Calculated properties

Within LDA, tetragonal CaLi$_{2}$Si$_{2}$ (I4/mmm, No. 139) (at a pressure of 6 GPa) is found to have an a of 3.891 Å, a cell parameter along the c axis of 10.81 Å, a ρ of 2.235 g/cm^3, a mean nearest-neighbor separation of 2.492 Å and an avg. NN distance at the Li site (4 neighbors) of 2.508 Å. rhombohedral Sc$_{3}$GaO$_{6}$ (R3, No. 146) was studied in PBE, where its a equals 5.297 Å, its cell parameter along the c axis equals 14.19 Å, its ρ equals 4.343 g/cm^3 and its mean nearest-neighbor separation equals 2.029 Å. tetragonal Cu$_{3}$Ag$_{3}$Sn$_{2}$ (P4mm, No. 99) (at a pressure of 2.5 GPa) was studied in PBE, where its a equals 3.311 Å, its cell parameter along the c axis equals 12.34 Å, its ρ equals 9.226 g/cm^3, its mean nearest-neighbor separation equals 2.756 Å, its distance from copper to the closest atom in its first coordination shell equals 2.706 Å and its distance from copper to the furthest atom in its first coordination sphere equals 3.311 Å. Within PBEsol, orthorhombic SnSi$_{5}$ (Imm2, No. 44) (at a pressure of 0.5 GPa) is found to have an a of 3.957 Å, a b-axis lattice constant of 11.87 Å, a cell parameter along the c axis of 5.614 Å, a ρ of 3.264 g/cm^3, a mean nearest-neighbor separation of 2.381 Å and a distance from tin to the closest atom in its first coordination shell of 2.543 Å. Within PBEsol, HfPt6Si6 (P6/mmm) (at 2.5 GPa) is found to have an a of 5.430 Å, a cell parameter along the c axis of 7.703 Å, a ρ of 12.81 g/cm^3, a mean nearest-neighbor separation of 2.484 Å, a distance from hafnium to the closest atom in its first coordination shell of 2.646 Å and a distance from hafnium to the furthest atom in its first coordination sphere of 2.646 Å. Within PBEsol, TaNbC2 (P-3m1) is found to have an a of 3.145 Å, a cell parameter along the c axis of 15.39 Å, a ρ of 11.26 g/cm^3, a mean nearest-neighbor separation of 2.220 Å and a shortest distance between niobium and a neighbouring atom of 2.222 Å. Within PBE, PbCaFeTaO6 (F-43m) (at 12 GPa) (remark: doubtful) is found to have an a of 7.669 Å, a ρ of 8.541 g/cm^3, a mean nearest-neighbor separation of 2.049 Å, a distance from oxygen to the closest atom in its first coordination shell of 1.873 Å, a distance from oxygen to the furthest atom in its first coordination sphere of 1.962 Å and a ΔV/V of -5.654 %. tetragonal Ba$_{2}$NbTiO$_{6}$ (P4/mmm, No. 123) (biaxial ε$_{∥}$ = +2%, (110) plane) was studied in PBEsol, where its a equals 4.052 Å, its cell parameter along the c axis equals 8.228 Å, its ρ equals 6.288 g/cm^3, its mean nearest-neighbor separation equals 2.189 Å, its distance from titanium to the closest atom in its first coordination shell equals 2.026 Å and its distance from titanium to the furthest atom in its first coordination sphere equals 2.069 Å. orthorhombic TiWO$_{4}$ (Cmmm, No. 65) (biaxial ε$_{∥}$ = +2.4%, (001) plane) was studied in PBE, where its a equals 6.836 Å, its b-axis lattice constant equals 7.083 Å, its cell parameter along the c axis equals 2.818 Å, its ρ equals 7.198 g/cm^3, its mean nearest-neighbor separation equals 2.010 Å and its distance from tungsten to the closest atom in its first coordination shell equals 1.996 Å. monoclinic Sn$_{2}$Ge$_{3}$Si$_{3}$ (Cm, No. 8) (uniaxially strained by -1% along [100]) was studied in PBEsol, where its a equals 13.36 Å, its b-axis lattice constant equals 4.102 Å, its cell parameter along the c axis equals 7.127 Å, its ρ equals 4.652 g/cm^3, its mean nearest-neighbor separation equals 2.435 Å and its distance from germanium to the closest atom in its first coordination shell equals 2.401 Å. In experiments on unstrained Mo2GaC (P63/mmc), a = 3.01, c = 13.18 Å (powder) and the density is 8.79 g/cm³ (theoretical density from lattice parameters). Within r²SCAN, Mo2GaC MAX phase (P63/mmc) (-2.4% biaxial strain in the (11-20) plane) is found to have an a of 3.028 Å, a cell parameter along the c axis of 12.76 Å, a ρ of 8.763 g/cm^3, a mean nearest-neighbor separation of 2.234 Å, a distance from gallium to the closest atom in its first coordination shell of 2.697 Å and a distance from gallium to the furthest atom in its first coordination sphere of 3.140 Å. Within PBEsol, Pt4Pd (C2/m) (+1% biaxial strain in the (001) plane) is found to have an a of 9.262 Å, a b-axis lattice constant of 2.791 Å, a cell parameter along the c axis of 6.742 Å, a ρ of 19.60 g/cm^3, a mean nearest-neighbor separation of 2.740 Å and a distance from platinum to the closest atom in its first coordination shell of 2.722 Å. Within PBE, hexagonal GaNbC$_{2}$ (P6$_{3}$mc, No. 186) is found to have an a of 3.436 Å, a cell parameter along the c axis of 10.88 Å, a ρ of 5.574 g/cm^3 and a mean nearest-neighbor separation of 2.029 Å. Within PBE+D3(BJ), monoclinic Sb$_{4}$SSe$_{2}$Te$_{3}$ (Cm, No. 8) (biaxial ε$_{∥}$ = +1%, (001) plane) is found to have an a of 19.58 Å, a b-axis lattice constant of 4.163 Å, a cell parameter along the c axis of 7.096 Å, a ρ of 6.140 g/cm^3, a mean nearest-neighbor separation of 2.903 Å and a distance from selenium to the closest atom in its first coordination shell of 2.784 Å. Within PBEsol, rhombohedral Sc$_{2}$In$_{2}$AlN$_{5}$ (R3m, No. 160) is found to have an a of 3.163 Å, a cell parameter along the c axis of 38.67 Å, a ρ of 6.192 g/cm^3 and a mean nearest-neighbor separation of 2.214 Å. Within PBE+D3(BJ), orthorhombic In$_{2}$B$_{4}$N$_{3}$P$_{3}$ (Amm2, No. 38) (at a pressure of 2 GPa) is found to have an a of 6.369 Å, a b-axis lattice constant of 3.171 Å, a cell parameter along the c axis of 17.07 Å, a ρ of 3.928 g/cm^3, a mean nearest-neighbor separation of 1.692 Å and a distance from indium to the closest atom in its first coordination shell of 1.975 Å.